Computed values

* orthorhombic Al4CuNiCo2 in Pmm2: AM05 mean density of states in a window of roughly ±0.4 eV centred on EF 0.434 states/eV per atom
* cubic ZnFe4Ta in F-43m: HSE06 mean density of states in a window of roughly ±0.4 eV centred on EF 0.547 states/eV per atom, spin polarization ratio near the Fermi energy -38.05 %, largest single-site spin moment (m_max) 2.635 μB
* tetragonal Ga2CuAuLa in P4/nmm: r2SCAN mean density of states in a window of roughly ±0.4 eV centred on EF 0.500 states/eV per atom
* orthorhombic RuNb3 in Cmcm: optB88-vdW mean density of states in a window of roughly ±0.4 eV centred on EF 0.656 states/eV per atom
* tetragonal YCaS2 in P4/mmm: optB88-vdW mean density of states in a window of roughly ±0.4 eV centred on EF 0.280 states/eV per atom
* orthorhombic UCaSi4 in Pmma, m/n superlattice, m = 2, n = 2: r2SCAN (remark: not the ground state; doubtful: it relaxed to a cell whose proportions differ from the given one's by over 8%) mean density of states in a window of roughly ±0.4 eV centred on EF 0.634 states/eV per atom, spin polarization ratio near the Fermi energy 27.35 %, largest single-site spin moment (m_max) 2.331 μB
* tetragonal UAsS in P4/nmm: HSE06 mean density of states in a window of roughly ±0.4 eV centred on EF 0.392 states/eV per atom, spin polarization ratio near the Fermi energy 57.78 %, largest single-site spin moment (m_max) 2.285 μB [experimental value: ordered moment = 1.24 μB (for U, 4 K, neutron powder diffraction)]
* Ag2SnAsSe2S2 in P1, 1 + 1 superlattice: r2SCAN mean density of states in a window of roughly ±0.4 eV centred on EF 0.376 states/eV per atom
* tetragonal In2BPBi2 in I-4m2: LDA mean density of states in a window of roughly ±0.4 eV centred on EF 0.252 states/eV per atom
* hexagonal close-packed Ru: optB88-vdW mean density of states in a window of roughly ±0.4 eV centred on EF 0.868 states/eV per atom
* YCoFeGe2 in I-4m2: r2SCAN-L mean density of states in a window of roughly ±0.4 eV centred on EF 0.624 states/eV per atom
* tetragonal Al2NbTi in P4/mmm, m/n superlattice, m = 1, n = 1: r2SCAN+SOC mean density of states in a window of roughly ±0.4 eV centred on EF 0.631 states/eV per atom
* monoclinic Zr4SeS in C2/m: HSE12s mean density of states in a window of roughly ±0.4 eV centred on EF 0.432 states/eV per atom
* monoclinic TaHfTe2Se2 in Cm: HSE06 mean density of states in a window of roughly ±0.4 eV centred on EF 0.358 states/eV per atom
* rhombohedral CrW4 in R-3m: PBEsol mean density of states in a window of roughly ±0.4 eV centred on EF 0.593 states/eV per atom
* TiWMn in I4mm: SCAN+rVV10 mean density of states in a window of roughly ±0.4 eV centred on EF 0.451 states/eV per atom